Simulation summary

| formula | symmetry | case | observed | functional | remark | enthalpy of formation [eV/atom] |
|---|---|---|---|---|---|---|
| SrIrO3 | Cmcm | - | - | SevenNet-l3i5 (machine-learned potential) | - | -1.64 |
| Zr2TiSnS2Se6 | Cm | superlattice period 2 + 2 | - | rVV10 | - | -1.04 |
| WCrNi | Imma | - | - | SCAN | doubtful: it includes the strain energy of another functional's geometry | 0.10 |
| MgFePdPt | Pmmm | superlattice period 1 + 1 | - | MS-PBEl | doubtful: it includes the strain energy of another functional's geometry | -0.47 |
| Ce2Au2SiGe | P3m1 | 1 + 1 superlattice | - | MACE-MPA-0 (machine-learned potential) | - | -0.73 |
| Pb4Cd2Se3S3 | Pmmm | superlattice period 1 + 1 | - | HSE06 hybrid DFT | - | -0.57 |
| TiFeIrAl | F-43m | - | - | rMS-RPBEl | - | -0.86 |
| MoWFe2Pt4 | P4/mmm | 1 + 1 superlattice | - | HSE06 hybrid DFT | doubtful: it includes the strain energy of another functional's geometry | -0.41 |
| Ir4CoPtNi2 | P-4m2 | superlattice period 1 + 1 | - | HSE06 hybrid DFT | - | 0.18 |
| MgAl2Se4 | I-4 | - | - | HSE06 hybrid DFT | - | -1.15 |
| Ni4In3Sn3 | P2/c | superlattice period 2 + 2 | - | PET-OMat-S (machine-learned potential) | - | -0.13 |
| Zn2Si | Fm-3m | - | - | DFT (PBEsol) | - | 0.11 |
| GdCuSi | P6_3/mmc | - | - | SOGGA | - | -0.71 |
| TiNi4 | R-3m | - | - | SevenNet-0 (machine-learned potential) | - | -0.03 |
| MnMoIr6 | P-3m1 | superlattice period 2 + 2 | - | r2SCAN meta-GGA | - | -0.29 |
| La2ZrTiSiGe | P222_1 | superlattice period 1 + 1 | - | rSCAN | doubtful: it includes the strain energy of another functional's geometry | -0.67 |
| YGaCO | P6_3mc | - | - | SCAN | doubtful: it includes the strain energy of another functional's geometry | -1.55 |
| Zr2Ge | I4/mcm | - | - | DFT-LDA | doubtful: it includes the strain energy of another functional's geometry | -0.79 |
| Ca2CuZn4Ge3 | P-4m2 | - | - | DFT-LDA | - | -0.37 |
| fluorite-type purple plague | - | - | formation enthalpy -30.2 kcal/mol (298 K) | SevenNet-0 (machine-learned potential) | - | -0.45 |
| Ta2V2GeSi | P4mm | - | - | DFT (PBEsol) | - | -0.52 |
| Pd6AlIn | Fm-3m | superlattice period 1 + 1 | - | DFT-LDA | doubtful: it includes the strain energy of another functional's geometry | -0.51 |
| TaIrRhZn | I-4m2 | - | - | DFT (PBEsol) | - | -0.58 |
| CrFeGe2 | Fm-3m | - | - | DFT-LDA | - | 0.04 |
| TaPt2Ni | I4/mmm | - | - | r2SCAN meta-GGA | - | -0.69 |
| CsRbHfF4Br2 | P2/m | superlattice period 2 + 2 | - | DFT (PBEsol) | - | -2.87 |
| cubic titanium disulfide | - | - | TiS2 (P-3m1): formation enthalpy -426.9 kJ/mol (powder, combustion calorimetry) | PET-OMat-S (machine-learned potential) | - | -1.27 |
| HfZrW2Si2 | Fmm2 | - | - | HSE06 hybrid DFT | - | -0.44 |
| ZrMoMgC | P6_3mc | - | - | DFT (PBEsol) | - | -0.26 |
| Y4Ru2Zn2BC | Pmma | superlattice period 2 + 2 | - | r²SCAN+SOC | doubtful: it includes the strain energy of another functional's geometry | -0.42 |
| BiTaO4 | I41/amd | - | - | optB88-vdW | doubtful: it includes the strain energy of another functional's geometry | -2.34 |
| MgTaPtAu | P4mm | 1 + 1 superlattice | - | TPSS | - | -0.47 |